* cubic SrF2 in Fm-3m: BEEF-vdW elastic constant C33 108 GPa, elastic constant C44 25.3 GPa, elastic constant C66 25.3 GPa; vs observed: C44 = 31.7 GPa
* cubic NaBrO3 in P213: vdW-DF2 elastic constant C33 60.0 GPa, elastic constant C44 16.9 GPa, elastic constant C66 16.9 GPa; vs observed: C44 = 15.06 GPa (single crystal)
* half-Heusler GdPdBi: BEEF-vdW elastic constant C33 107 GPa, elastic constant C44 32.2 GPa, elastic constant C66 32.2 GPa
* C14 Laves phase TiCr2: vdW-DF2 elastic constant C33 263 GPa, elastic constant C44 44.8 GPa, elastic constant C66 73.1 GPa
* matlockite-type SrClF in P4/nmm: HSE06+D3 elastic constant C33 82.7 GPa, elastic constant C44 30.4 GPa, elastic constant C66 33.7 GPa; vs observed: C33 = 76.8 GPa (ultrasonic and Brillouin scattering), C44 = 28.7 GPa (ultrasonic and Brillouin scattering), C66 = 31.5 GPa (ultrasonic and Brillouin scattering)
* Sr(NO3)2 in Pa-3: PBE elastic constant C33 38.1 GPa, elastic constant C44 13.9 GPa, elastic constant C66 13.9 GPa; vs observed: C44 = 14.6 GPa (single crystal, 293 K, ultrasonic)
* Th3P4-type La3S4: SCAN elastic constant C33 109 GPa, elastic constant C44 27.8 GPa, elastic constant C66 27.8 GPa
* CeCoIn5 in P4/mmm: LDA elastic constant C33 152 GPa, elastic constant C44 45.5 GPa, elastic constant C66 53.6 GPa
* ReB4 in P63/mmc: MS2 elastic constant C33 1060 GPa, elastic constant C44 137 GPa, elastic constant C66 232 GPa
* post-perovskite CaPtO3: B3LYP elastic constant C33 325 GPa, elastic constant C44 64.7 GPa, elastic constant C66 73.8 GPa
* cubic CdS in F-43m: r2SCAN elastic constant C33 72.8 GPa, elastic constant C44 26.7 GPa, elastic constant C66 26.7 GPa
* wurtzite ZnS in P63mc: r2SCAN elastic constant C33 152 GPa, elastic constant C44 29.6 GPa, elastic constant C66 34.5 GPa; vs observed: C33 = 140.8 GPa, C44 = 29 GPa (single crystal, ultrasonic), C66 = 32.4 GPa
* vaesite (NiS2): OFR2 elastic constant C33 188 GPa, elastic constant C44 64.1 GPa, elastic constant C66 64.1 GPa
* UO2 in Fm-3m: optB86b-vdW elastic constant C33 386 GPa, elastic constant C44 75.0 GPa, elastic constant C66 75.0 GPa; vs observed: C44 = 64.1 GPa (fluorite, single crystal)
* rock-salt VN in Fm-3m: PBEsol elastic constant C33 683 GPa, elastic constant C44 131 GPa, elastic constant C66 131 GPa; vs observed: VN (Fm-3m): C44 = 133 GPa (film, line-focus acoustic microscopy)
* cubic CeSn3 in Pm-3m: LDA elastic constant C33 114 GPa, elastic constant C44 48.9 GPa, elastic constant C66 48.9 GPa